Computed values

At the rSCAN level, SrCu2SiS4 in I-42m (remark: doubtful: it includes the strain energy of another functional's geometry) shows a formation enthalpy of -1.04 eV/atom.
According to PBEsol, the iron iridium germanide FeIr4Ge3 in P4/mmm has a D(E) averaged from about 0.2 eV below to about 0.2 eV above EF of 0.919 states/eV per atom, a spin polarization near EF of -32.90 % and a largest local magnetic moment (spin contribution) of 2.880 Bohr magnetons.
At the LDA level, Sr3SeTe2 in P-3m1 shows an average volume per atom of 32.7 Å3/atom.
According to HSE06, ZnGa2SiN4 in Pmm2 has a theoretical direct gap Eg,dir of 2.511 eV.
According to HSEsol, KNaLiVS4 in I-4 has a theoretical electronic band gap of 2.36 eV.
According to LAK, Hf6SeS5 in P-62m (remark: doubtful: it includes the strain energy of another functional's geometry) has a formation enthalpy of -1.33 eV/atom.
According to PET-OMAD-S+D3(BJ) (machine-learned potential), Ag2Al2TeSe3 in C2 has a formation enthalpy of -0.40 eV/atom.
At the HISS level, the Ti-Pt-In compound Ti2PtIn in P4/mmm shows a D(E) averaged from about 0.2 eV below to about 0.2 eV above EF of 0.842 states/eV per atom and a Fermi-surface average of vF of 3.865 10⁵ m/s.
At the HSE06 level, EuY2O4I in P4/mmm shows a magnetization M of 0.75 μB per atom.
According to SCAN+rVV10, Sn2GePb5 in Cmm2 has a formation enthalpy of 0.11 eV/atom.
At the r2SCAN level, the hafnium silicide Hf2Si in I4/mcm ((001)-plane biaxial strain: +1.2%) shows a lowest Γ-point phonon frequency excluding acoustic modes (imaginary reported as negative) of 108.2 cm⁻¹.
According to HSE06, 2H-TaTe2 has a theoretical electronic band gap of 0.00 eV. Experimentally, TaTe2 (C2/m) has a band gap of 0 eV (metallic, no gap).